{"compound": "CdHg6Se3Te4", "space_group": "R3m", "method": "DFT-LDA", "enthalpy of formation [eV/atom]": -0.19}
{"compound": "trigonal AuAlSn2", "space_group": "P-3m1", "method": "PET-MAD-S 1.6 (machine-learned potential)", "enthalpy of formation [eV/atom]": -0.04}
{"compound": "hexagonal Rb3Cl2I", "space_group": "P-6m2", "method": "DFT-LDA", "enthalpy of formation [eV/atom]": -1.95}
{"compound": "BaSiN2", "space_group": "P-6m2", "method": "rev-vdW-DF2", "remark": "doubtful", "enthalpy of formation [eV/atom]": 1.07}
{"compound": "monoclinic ordered CuAlS0.5Se1.5", "space_group": "C2", "method": "PET-OMAD-S (machine-learned potential)", "enthalpy of formation [eV/atom]": -0.65}
{"compound": "trigonal Bi2SbS3", "space_group": "P3m1", "method": "TPSS", "remark": "doubtful: it includes the strain energy of another functional's geometry", "enthalpy of formation [eV/atom]": -0.26}
{"compound": "LuInGa2O6", "space_group": "P-3m1", "method": "GGA-PBEsol", "enthalpy of formation [eV/atom]": -2.36}
{"compound": "orthorhombic WMo2Si6", "space_group": "C222", "method": "PET-OMat-S (machine-learned potential)", "enthalpy of formation [eV/atom]": -0.39}
{"compound": "Ni4SiGe3", "space_group": "Pm", "method": "r²SCAN", "enthalpy of formation [eV/atom]": -0.31}
{"compound": "orthorhombic Mn2GaB2", "space_group": "Cmmm", "method": "GGA-PBEsol", "enthalpy of formation [eV/atom]": -0.38}
{"compound": "TaNbP2", "space_group": "P-6m2", "method": "PET-OMAD-S (machine-learned potential)", "enthalpy of formation [eV/atom]": -1.06}
{"compound": "WSSe", "space_group": "P-6m2", "method": "DFT-LDA", "remark": "doubtful: it includes the strain energy of another functional's geometry", "enthalpy of formation [eV/atom]": -0.80}
{"compound": "MgCdTe2", "space_group": "P-4m2", "method": "PBE+D3(BJ)", "enthalpy of formation [eV/atom]": -0.57}
{"compound": "monoclinic ordered Bi2S1.5Te1.5", "space_group": "C2/m", "method": "rVV10", "enthalpy of formation [eV/atom]": -0.31}
{"compound": "orthorhombic AlB3P4", "space_group": "Pmm2", "method": "r²SCAN", "remark": "doubtful: it includes the strain energy of another functional's geometry", "enthalpy of formation [eV/atom]": 0.01}
{"compound": "orthorhombic Ta2VTiSi4", "space_group": "Pmm2", "method": "PET-OMAD-S (machine-learned potential)", "enthalpy of formation [eV/atom]": -0.42}
{"compound": "monoclinic As2SiWO8", "space_group": "Pm", "method": "rev-vdW-DF2", "enthalpy of formation [eV/atom]": -1.82}
{"compound": "tetragonal Ge2ZrNbO6", "space_group": "P4/mmm", "method": "SevenNet-l3i5 (machine-learned potential)", "enthalpy of formation [eV/atom]": -1.88}
{"compound": "orthorhombic LaPb2NbO6", "space_group": "Amm2", "method": "SevenNet-0+D3(BJ) (machine-learned potential)", "enthalpy of formation [eV/atom]": -2.23}
{"compound": "orthorhombic ordered WTaSi1.5Ge0.5", "space_group": "Pmm2", "method": "vdW-DF", "remark": "doubtful: it relaxed to a cell whose proportions differ from the given one's by over 8%", "enthalpy of formation [eV/atom]": 0.05}
{"compound": "monoclinic Ru2Rh", "space_group": "C2/c", "method": "DFT-LDA", "enthalpy of formation [eV/atom]": 0.00}
{"compound": "hexagonal EuCuP", "space_group": "P63/mmc", "method": "PET-OMat-S (machine-learned potential)", "enthalpy of formation [eV/atom]": -0.92}
{"compound": "hexagonal TaWTiN3", "space_group": "P-6", "method": "MACE-MPA-0 (machine-learned potential)", "enthalpy of formation [eV/atom]": -0.88}
{"compound": "trigonal ordered Cd0.375Hg0.625S", "space_group": "P3m1", "method": "GGA-PBEsol", "enthalpy of formation [eV/atom]": -0.34}
{"compound": "orthorhombic Ag5NS4Cl2", "space_group": "Amm2", "method": "MACE-MPA-0 (machine-learned potential)", "enthalpy of formation [eV/atom]": -0.01}
{"compound": "orthorhombic ZnSO4", "space_group": "Pnma", "method": "MACE-MPA-0 (machine-learned potential)", "enthalpy of formation [eV/atom]": -1.58, "lab value": "formation enthalpy -983 kJ/mol (powder, standard thermochemical table)"}
{"compound": "Cu8Sb3As", "space_group": "P4mm", "method": "GGA-PBE", "remark": "doubtful: it includes the strain energy of another functional's geometry", "enthalpy of formation [eV/atom]": 0.04}
{"compound": "In6P5N", "space_group": "P31m", "method": "MACE-MPA-0 (machine-learned potential)", "enthalpy of formation [eV/atom]": -0.15}
{"compound": "trigonal PdCuCoSn", "space_group": "P3m1", "method": "GGA-PBEsol", "enthalpy of formation [eV/atom]": 0.17}
{"compound": "orthorhombic YCr2B6", "space_group": "Immm", "method": "r²SCAN", "enthalpy of formation [eV/atom]": -0.55}
{"compound": "trigonal Zn2HgSeTe2", "space_group": "P3m1", "method": "WC", "enthalpy of formation [eV/atom]": -0.27}
{"compound": "orthorhombic Pt2AgZn", "space_group": "Pmmm", "method": "PET-MAD-S 1.6 (machine-learned potential)", "enthalpy of formation [eV/atom]": -0.30}